Simulation summary

- PbSrTi<sub>2</sub>O<sub>6</sub> in P4mm: DFT-PBE (remark: doubtful) hole mass (harmonic mean over directions) 1.562 m_e
- hexagonal lithium iodide, +2.4% biaxial strain in the (0001) plane: GW (G₀W₀@PBE) computed smallest direct gap 6.269 eV; vs experiment: LiI (P63mc): optical gap = 6.12 eV (film, exciton spectrum)
- Sr<sub>2</sub>HfSnO<sub>6</sub> in Fm-3m: r2SCAN+D3(BJ)-ATM mean electron mass 0.36 m_e
- ordered InTe<sub>0.25</sub>Se<sub>0.25</sub>S<sub>0.5</sub> in P3m1: PBE+D3(BJ) volume 29.3 Å³/atom
- YCd<sub>4</sub>PO<sub>4</sub> in P4/mmm, +2.4% biaxial strain in the (001) plane, other dimensions held: rev-vdW-DF2 (remark: doubtful: it includes the strain energy of another functional's geometry) energy relative to the unstrained cell 20.43 meV/atom
- sodium manganese dioxide (NaMnO<sub>2</sub>) in P2/c, -1.6% biaxial strain in the (010) plane: DFT-PBEsol (remark: doubtful) mean electron mass 1.80 m_e
- ReNi<sub>2</sub>Si in Fm-3m: DFT-PBEsol computed band gap 0.00 eV
- CsCl-type RuSi in Pm-3m: SevenNet-l3i5 (machine-learned potential) energy of formation -0.64 eV/atom; vs experiment: RuSi (phase not stated): formation enthalpy = -84.5 kJ/mol (298 K)
- C49 hafnium disilicide in Cmcm: DFT-PBEsol density of states within about 0.2 eV of the Fermi level 0.234 states/eV per atom
- zircon-type scandium phosphate in I4<sub>1</sub>/amd: DFT-PBEsol lattice constant a 6.585 Å, lattice constant c 5.787 Å, density 3.704 g/cm³, mean distance to the nearest neighbour 1.646 Å, shortest distance from P to its first shell of neighbours 1.545 Å, longest distance from P to its first shell of neighbours 1.545 Å; vs experiment: a = 6.571, c = 5.789 Å (xenotime (zircon-type) tetragonal, 300 K, powder XRD), density = 3.7 g/cm³ (tetragonal)
- ordered In<sub>0.5</sub>Ga<sub>0.25</sub>Sc<sub>0.25</sub>N in Pm: DFT (LDA) mean electron mass 0.16 m_e
- niobium arsenide (NbAs) in I4<sub>1</sub>md, -1.5% biaxial strain in the (100) plane: DFT-PBE energy relative to the unstrained cell 6.071 meV/atom, mean in-plane stress, positive in tension -3.634 GPa
- NbTiN<sub>2</sub> in R3m: PET-OMAD-S (machine-learned potential) energy of formation -1.24 eV/atom
- PbBi<sub>2</sub>Se<sub>4</sub>, sheet: SCAN computed smallest direct gap 1.339 eV
- zinc indium telluride (ZnIn<sub>2</sub>Te<sub>4</sub>) in I-4: DFT-PBE computed band gap 0.81 eV; vs experiment: band gap = 1.4 eV (indirect, photoconductivity)
- HfReS2Se2 in P-6m2: PBE+D3(BJ) volume 20.6 Å³/atom
- Al2AsSb in F-43m, -1.5% biaxial strain in the (001) plane: DFT-PBE mean electron mass 0.11 m_e
- KBa4Sb3O in I4/mcm: HSEsol computed band gap 1.61 eV
- half-Heusler ZrCoSb in F-43m: DFT-PBE volume 18.9 Å³/atom
- SrBiNO<sub>2</sub> in I4/mcm: DFT-PBEsol volume 14.8 Å³/atom
- ordered Li<sub>3</sub>Cd<sub>0.5</sub>Zn<sub>0.5</sub> in R-3m, -3.6% biaxial strain in the (0001) plane: DFT (LDA) density of states within about 0.2 eV of the Fermi level 0.402 states/eV per atom, energy relative to the unstrained cell 8.749 meV/atom, mean in-plane stress, positive in tension -2.454 GPa
- Bi<sub>2</sub>RuVO<sub>6</sub> in P4/mmm, at 8 GPa: DFT-r2SCAN (remark: doubtful) net moment 0.07 μB/atom
- gold(I) chloride (AuCl) in P4<sub>2</sub>/ncm: PBE+D3(BJ) volume 24.6 Å³/atom
- dicalcium nitride (Ca<sub>2</sub>N) in R-3m, at 4.5 GPa: DFT-PBE volume 21.6 Å³/atom; vs experiment: Ca2N (R-3m) at ambient pressure: volume = 24.02 Å³/atom (298 K, diffraction)